First-principles data

Calculations on a (0001) film of V2Ru (about 13 Å thick ({111} on the underlying cubic axes)) with HISS yield a calculated bandgap of 0.00 eV.
Calculations on the (100) Y2NBi surface (P4/nmm) (6.8 Å film) with r²SCAN yield a calculated bandgap of 0.00 eV.
Calculations on a two-dimensional (2D) nanosheet of BiSbSeTe2 (Cm) (1 layer) with DFT-LDA yield a calculated bandgap of 0.74 eV.
Calculations on a (10-11)-oriented film of VB2 (about 8 Å thick) with rVV10 yield a calculated bandgap of 0.00 eV.
With r²SCAN+rVV10, we obtain for the (100) BaCoSi2 surface (Pmmn) (3.9 Å film) a calculated bandgap of 0.00 eV.
Calculations on the (110) Sc4Rh5In surface (P4/mmm) (9.1 Å film) with GGA-PBEsol yield a calculated bandgap of 0.00 eV.
With OFR2, we obtain for NaErO2 (R-3m) a calculated bandgap of 0.00 eV.
Calculations on CoI3 (R-3) with rVV10 yield a calculated bandgap of 0.63 eV.
Calculations on Sc2Te3 (R-3c) with LAK yield a calculated bandgap of 0.75 eV.
Calculations on the (10-10) Na3Ba3As2Bi surface (P-62m) (14.2 Å film) with HSE yield a calculated bandgap of 0.72 eV.
Calculations on a two-dimensional (2D) nanosheet of CoSeBr (C2/m) (4 layers) with HISS yield a calculated bandgap of 2.25 eV.
With r²SCANh, we obtain for ZrSeS (Imma) a calculated bandgap of 0.82 eV. As measured, ZrSeS (P-3m1) has a band gap of 1.46 eV (single crystal, n-type, approximate).
With v2-sregTM, we obtain for TiNiAl5 (Cm) a calculated bandgap of 0.00 eV.
With HSE, we obtain for the (110) LaTaN2O surface (Pmc21) (9.9 Å film) a calculated bandgap of 2.85 eV. In the lab, bulk LaTaN2O (monoclinic perovskite, C2/m) shows a band gap of 1.95 eV (powder, UV-vis diffuse reflectance).
Calculations on Nb2WS6 (C2/m) with HSE06+D3(BJ) yield a calculated bandgap of 0.00 eV.
With GGA-PBEsol, we obtain for the (100) Hf2TiGa2 surface (P4/mbm) (10.4 Å film) a calculated bandgap of 0.00 eV.
Calculations on the (11-20) CaAg2S2 surface (P-3m1) (4.1 Å film) with r²SCAN yield a calculated bandgap of 1.58 eV.
With TM, we obtain for Cs4PdPtTe4 (C2/m) a calculated bandgap of 0.83 eV.
With GGA-PBEsol, we obtain for Li4Sc3InTe8 (C2/m) a calculated bandgap of 0.00 eV.
Calculations on Cs3AgO (P63/mmc) with HSE yield a calculated bandgap of 2.16 eV.
With HSE, we obtain for the (10-10) surface of PbSnSSe (R-3m) (6.0 Å film) a calculated bandgap of 1.19 eV.
Calculations on a (100)-oriented film of SrMg2Ir2 (about 11 Å thick (on the ordered crystal's own axes)) with TASK yield a calculated bandgap of 0.00 eV.
Calculations on Na2GaF5 (C2/m) with r²SCAN yield a calculated bandgap of 6.35 eV.
With HSE, we obtain for HfTi4C2N3 (I4mm) a calculated bandgap of 0.00 eV.
With HSEsol+SOC, we obtain for MgCdSSe (P4/mmm) a calculated bandgap of 0.39 eV.
With GGA-PBEsol, we obtain for ordered Si0.5Ge0.5O2 (C2221) a calculated bandgap of 4.34 eV.
Calculations on the (101) Ti3FeIr2 surface (P4/mmm) (8.4 Å film) with HSE yield a calculated bandgap of 0.00 eV.
Calculations on ordered MoS0.5Te1.5 (C2/m) with rVV10 yield a calculated bandgap of 0.40 eV.
Calculations on CaAlGaB2O7 (R3c) with r²SCAN yield a calculated bandgap of 5.04 eV.
With HISS+SOC, we obtain for the (100) Zr2AuAl2 surface (P4/mbm) (13.1 Å film) a calculated bandgap of 0.00 eV.
With HSE, we obtain for GaAs (P42/mnm) a calculated bandgap of 1.32 eV. Measurements on GaAs (phase not stated) find a band gap of 1.43 eV (E0 gap).
Calculations on the (010) CaMg5Cu2 surface (Immm) (4.1 Å film) with HSEsol yield a calculated bandgap of 0.00 eV.